{"formula": "NiAs-type MnSe", "sg": "P63/mmc", "xc": "DFT (PBE)", "volume per atom [Å3/atom]": 19, "experiment": "MnSe (P63mc): volume = 24.70 Å³/atom (diffraction)"}